{"compound": "TiSiO4", "space_group": "Cmmm", "system": "(001) plane strained biaxially by +3%, remaining dimensions unchanged", "method": "LDA", "remark": "without LO-TO splitting", "maximum zone-center phonon frequency (no LO-TO splitting) [cm⁻¹]": 796}
{"compound": "HfPt2Se6", "space_group": "P-3m1", "method": "PBE+D3(BJ)", "remark": "without LO-TO splitting", "maximum zone-center phonon frequency (no LO-TO splitting) [cm⁻¹]": 230}
{"compound": "CuGaO2", "space_group": "R3m", "method": "MACE-MPA-0 (machine-learned potential)", "remark": "without LO-TO splitting", "maximum zone-center phonon frequency (no LO-TO splitting) [cm⁻¹]": 529, "measured": "CuGaO2 (rhombohedral delafossite, R-3m): highest zone-centre phonon 729 cm⁻¹ (Raman spectroscopy)"}
{"compound": "LiI", "space_group": "Fm-3m", "system": "P = 1 GPa", "method": "PBEsol", "remark": "without LO-TO splitting", "maximum zone-center phonon frequency (no LO-TO splitting) [cm⁻¹]": 182, "measured": "LiI (Fm-3m): highest zone-centre phonon 144 cm⁻¹ (film, far-infrared transmission)"}
{"compound": "ZnSiPAs", "space_group": "P3m1", "method": "PBEsol", "remark": "without LO-TO splitting", "maximum zone-center phonon frequency (no LO-TO splitting) [cm⁻¹]": 507}
{"compound": "TiPd2Hg", "space_group": "Fm-3m", "method": "PET-OMAD-S (machine-learned potential)", "remark": "without LO-TO splitting", "maximum zone-center phonon frequency (no LO-TO splitting) [cm⁻¹]": 170}
{"compound": "GaB2N2P", "space_group": "P3m1", "method": "MACE-MPA-0 (machine-learned potential)", "remark": "without LO-TO splitting", "maximum zone-center phonon frequency (no LO-TO splitting) [cm⁻¹]": 809}
{"compound": "PbZr3O4F6", "space_group": "Fm-3m", "system": "at 4 GPa", "method": "r2SCAN", "remark": "without LO-TO splitting", "maximum zone-center phonon frequency (no LO-TO splitting) [cm⁻¹]": 678}
{"compound": "InYO3", "space_group": "P3m1", "system": "on the lattice of LaYO3", "method": "PBEsol", "remark": "without LO-TO splitting", "maximum zone-center phonon frequency (no LO-TO splitting) [cm⁻¹]": 457, "measured": "unstrained InYO3 (P63cm): highest zone-centre phonon 611 cm⁻¹ (powder, 295 K, Raman)"}
{"compound": "HfGeO4", "space_group": "Cmmm", "method": "PBE", "remark": "without LO-TO splitting", "maximum zone-center phonon frequency (no LO-TO splitting) [cm⁻¹]": 774}
{"compound": "In2AlSb3", "space_group": "I-4m2", "system": "(001) plane strained biaxially by +1%, remaining dimensions unchanged", "method": "PET-OMat-S (machine-learned potential)", "remark": "without LO-TO splitting", "maximum zone-center phonon frequency (no LO-TO splitting) [cm⁻¹]": 285}
{"compound": "GaInSb2", "space_group": "P3m1", "method": "PBE", "remark": "without LO-TO splitting", "maximum zone-center phonon frequency (no LO-TO splitting) [cm⁻¹]": 214}